DFT results

In experiments on unstrained SrTe (Fm-3m), the smallest direct gap is 3.6 eV (optical spectroscopy).
Task: estimate the GW (G0W0@PBE) result for rock-salt strontium monotelluride (space group No. 225) (-1% uniaxial strain along [001]).
Answer: calculated electronic band gap 2.67 eV

Q: What does PBE+D3(BJ)+SOC give for cubic perovskite CsCdBr3 (space group Pm-3m)?
A: The hole effective mass (harmonic mean over directions) is 0.690 m₀.